Computed values

Formula, Symmetry, Method, Volume per atom [Å³/atom], experimental value
Ag2Si2O5, "Ccc2, orthorhombic", r²SCAN, 14, -
LuSiBO5, "P2_1/c, monoclinic", r²SCAN, 10, -
Ba2PdO3, Immm, r²SCAN, 18, volume 17.39 Å³/atom (diffraction)
actinium phosphide, "Fm-3m, cubic", r²SCAN, 31, -
HgPt4Te3, P63/mmc, r²SCAN, 24, -
WSiO5, P4/n, r²SCAN, 12, -
cubic perovskite sodium tantalate, -, r²SCAN, 12, volume 12.15 Å³/atom (diffraction)
Pb4La2SnTe9, "C2/m, monoclinic", r2SCAN+rVV10, 36, -
NaMn11Ge11O33(CO3), "P1, triclinic", HSE, 12, -
BaNi5Ga3, P4/mmm, r²SCAN, 16, -
Cu2CdGe3S8, "P2, monoclinic", r²SCAN, 21, -
CuZn2AlS4, "I-42m, tetragonal", r²SCAN, 19, -
MgZrN2, I41/amd, GGA-PBEsol, 11, -
Ba4Mo3O10, I4/mmm, r2SCAN+U, 15, -
TlCaReO5, "Cmcm, orthorhombic", r²SCAN, 16, -
Co2O3, Pbcn, r²SCAN, 8, -
NbGeB, Cmcm, r²SCAN, 13, -
K3Ir9In3Sn8, "P-6m2, hexagonal", r2SCAN+rVV10, 24, -
TlRhTe2, "R-3m, rhombohedral", r2SCAN+rVV10, 26, -
NbSbO4, Pna21, r²SCAN, 14, volume 13.47 Å³/atom (diffraction)
BaLa23V7BO48, Pm, HSE, 16, -
Mg24HgZn7O32, "P-42m, tetragonal", r²SCAN, 10, -
Na2NiGa6Al20O41, "Cm, monoclinic", r²SCAN, 10, -
NbCo3, P63/mmc, r²SCAN, 12, -
Ti(SO4)(OH)2, P-1, r²SCAN, 12, -
Heusler Rh2MnGe, "Fm-3m, cubic", r²SCAN, 14, -
PdHf8Ge4Te8, R-3m, r²SCAN, 25, -
CaZr35, "P-6m2, hexagonal", r²SCAN, 24, -
NaTaN2, "Pna2_1, orthorhombic", r2SCAN+rVV10, 15, -
MgAs2O5, "P2_1/c, monoclinic", r²SCAN, 14, -
Na3Ge3SbSi2O14, "P321, trigonal", r²SCAN, 12, -
SrZnHf2O6, R-3, r²SCAN, 13, -